First-principles data

At the HSE12s level, Fe incorporated on the Pt sublattice in tetragonal PtAuAgZn intermetallic (space group P4mm, #99) (site fraction 1/8) shows an average DOS within approximately ±0.4 eV of the Fermi level of 0.239 states/eV per atom, a DOS spin polarization near EF of -4.04 %, a net magnetic moment of the simulation cell (spin only) of 3.727 μB and a maximum atom-resolved spin moment of 3.700 μB.
According to r²SCAN, Ni incorporated on the Co sublattice (6-fold site) in monoclinic Sc3Co7Ga2 intermetallic (space group C2/m, #12) (site fraction 1/21) has an average DOS within approximately ±0.4 eV of the Fermi level of 0.774 states/eV per atom, a DOS spin polarization near EF of -43.88 %, a net magnetic moment of the simulation cell (spin only) of 26.45 μB and a maximum atom-resolved spin moment of 1.771 μB.
At the optB88-vdW level, Y incorporated on the La sublattice in orthorhombic LaGa2 intermetallic (space group Cmmm, #65) (25% Y-doped, under -2.4% (11-20) epitaxial strain) shows an average DOS within approximately ±0.4 eV of the Fermi level of 0.513 states/eV per atom.
According to LDA, Cr incorporated on the W sublattice in cubic WZn6 intermetallic (space group Fm-3m, #225) (site fraction 1/4) (remark: doubtful) has an average DOS within approximately ±0.4 eV of the Fermi level of 0.385 states/eV per atom and a net magnetic moment of the simulation cell (spin only) of 1.541 μB.
At the PBEsol level, a neutral Ru-on-Zr antisite (next to 6 Ni, 1 Ru, 5 V and 4 Zr) in orthorhombic Zr4V4RuNi3 intermetallic (space group Amm2, #38) (36-atom host supercell) shows an average DOS within approximately ±0.4 eV of the Fermi level of 1.092 states/eV per atom.
At the mBEEF level, orthorhombic CaV2O4 (calcium vanadium oxide) (space group Cmcm, #63) shows an average DOS within approximately ±0.4 eV of the Fermi level of 0.394 states/eV per atom, a DOS spin polarization near EF of 99.98 % and a maximum atom-resolved spin moment of 1.976 μB. When CaV2O4 (antiferromagnetic low-temperature phase, P21/c) is measured, the ordered moment is 1.06 μB (for V, neutron powder diffraction).
At the LDA level, cubic LiNa2F4 (lithium sodium fluoride) (space group Fd-3m, #227) shows an average DOS within approximately ±0.4 eV of the Fermi level of 1.689 states/eV per atom.
At the OFR2 level, rhombohedral Fe6Si (iron silicide) (space group R-3m, #166) shows an average DOS within approximately ±0.4 eV of the Fermi level of 0.753 states/eV per atom, a DOS spin polarization near EF of -13.06 % and a maximum atom-resolved spin moment of 2.401 μB.
At the mBEEF level, tetragonal Y3PdAg2 intermetallic (space group P4/mmm, #123) shows an average DOS within approximately ±0.4 eV of the Fermi level of 0.673 states/eV per atom.
At the LDA level, Sr incorporated on the La sublattice in trigonal Mg2LaAs2 (magnesium lanthanum arsenide) (space group P-3m1, #164) (site fraction 1/9) shows an average DOS within approximately ±0.4 eV of the Fermi level of 0.358 states/eV per atom.
At the r²SCAN level, Ta incorporated on the Ti sublattice in orthorhombic Ti2Rh5Si (titanium rhodium silicide) (space group Pbam, #55) (25% Ta substitution) shows an average DOS within approximately ±0.4 eV of the Fermi level of 0.327 states/eV per atom.
According to PBEsol, BaCaSb (space group P4/nmm) has an average DOS within approximately ±0.4 eV of the Fermi level of 1.165 states/eV per atom.